First-principles data

Crystal & Space group & System & Theory & Volume per atom [Å3/atom] & expt. \\
\hline
ordered GaSb$_{0.5}$P$_{0.5}$ & P$\bar{4}$m2 & - & PBEsol & 24.1 & - \\
beta-cristobalite silica & I$\bar{4}$2d & under uniaxial strain of -1% in the [001] direction & Vashishta (force field) & 14.5 & unstrained SiO2 (P3221): volume = 12.54 Å³/atom (diffraction) \\